hybrid DFT (HSE06) gives La2AgSbO6 (P2_1/c) a computed least direct gap of 3.51 eV and a computed band gap with spin-orbit coupling of 3.47 eV.

hybrid DFT (HSE06) predicts that orthorhombic magnesium silicon nitride has a computed least direct gap of 6.00 eV, a density of 3.16 g/cm³ and an energy above competing phases of -215 meV/atom. Experimentally, it has a density of 3140 kg/m³ (ceramic, 300 K). Experimentally, MgSiN2 (Pna21) has a smallest direct gap of 6.35 eV (film, optical transmittance).

hybrid DFT (HSE06) predicts that SrLa2SnF4 (R-3m) has a computed least direct gap of 0.60 eV.

r2SCANh gives Cs8Hf2Zr2Ti11GeO35Te (P1) a computed least direct gap of 3.30 eV, a density of 4.43 g/cm³ and an energy above competing phases of 42 meV/atom.

DFT (r2SCAN) predicts that RbNbO3 (R3m) has a computed least direct gap of 3.87 eV.

hybrid DFT (HSE06) gives beryllium orthophosphate (Fdd2) a computed least direct gap of 8.39 eV, a density of 2.79 g/cm³ and an energy above competing phases of -64 meV/atom.

hybrid DFT (HSE06) predicts that Na4AlSe3 (C2/m) has a computed least direct gap of 2.86 eV and a computed band gap with spin-orbit coupling of 2.84 eV.

r2SCAN+U predicts that LiCo2O4 (Imma) has a computed least direct gap of 1.41 eV.

hybrid DFT (HSE06) gives KWTe2 (P-1) a computed least direct gap of 0.98 eV and a computed band gap with spin-orbit coupling of 0.82 eV.

DFT (r2SCAN) gives zinc-blende GaAs (F-43m) a computed least direct gap of 0.96 eV. Measurements on it find a band gap of 1.35 eV (direct).

hybrid DFT (HSE06) gives SrGa2Si2O8 (P2_1/c) a computed least direct gap of 5.97 eV.

hybrid DFT (HSE06) gives manganese silicon nitride (Pna2_1) a computed least direct gap of 4.35 eV, a density of 4.27 g/cm³ and an energy above competing phases of -139 meV/atom. Experimentally, MnSiN2 (Pna21) has a density of 4.22 g/cm³ (β-NaFeO2 type, directly measured, not X-ray).